At the r²SCAN level, Sc₅AuNa₆O₁₂ [P1̄] shows a density of 4.36 g/cm³ and an energy above competing phases of 45 meV/atom.

At the Golden-rule ionisation rates on PBE orbitals with energies corrected to HSE06 level, 4H-Al₃GaN₄ with a thickness of 20 µm and a doping density of 4 × 10^15 cm^-3 shows a holes' ionisation threshold of 5.83 eV.

According to r²SCAN, Sc2Ir2Al [C2/c] has a net magnetic moment of 0.00 μB/atom.

At the DD-r2SCANH with spin-orbit coupling level, Pb₂TlBr₄Cl₃ [C2/m] shows a computed band gap of 3.08 eV.

According to r²SCAN, Ti₂N₂S [P3̄m1] has a density of 4.28 g/cm³, a cohesive energy of 5.97 eV/atom and a states at Fermi level of 0.03 per eV per atom.

At the HSE level, Ba₂GeS₄ [P2₁/m] shows a computed band gap of 3.49 eV.

According to GGA-PBE, PaO2 [Fm-3m] has a volume of 13.5 Å³/atom. When it is measured, the volume is 14.00 Å³/atom (diffraction).

At the r²SCAN level, the (100) surface of NaWO3 [Pm-3m] shows a surface energy of 1.21 J/m2.